Benchmark for Rb4OBr2 (I4/mmm)

### Lattice constant c
| source | value | notes |
|---|---|---|
| HSE06 | 17.38 Å | calculated |
| lab | 17.25 Å | diffraction |

### Lattice constant a
| source | value | notes |
|---|---|---|
| HSE06 | 5.481 Å | calculated |
| lab | 5.444 Å | diffraction |

### Volume
| source | value | notes |
|---|---|---|
| SevenNet-0 (machine-learned potential) | 38.09 Å³/atom | calculated |
| PBE | 38.26 Å³/atom | calculated |
| MACE-MPA-0 (machine-learned potential) | 37.71 Å³/atom | calculated |
| PBEsol | 35.59 Å³/atom | calculated |
| r²SCAN | 36.63 Å³/atom | calculated |
| PET-MAD-S 1.6 (machine-learned potential) | 36.72 Å³/atom | calculated |
| HSE06 | 37.3 Å³/atom | calculated |
| optPBE-vdW | 37.22 Å³/atom | calculated |
| LDA | 33.19 Å³/atom | calculated |
| r2SCAN+rVV10 | 35.35 Å³/atom | calculated |
| lab | 36.52 Å³/atom | diffraction |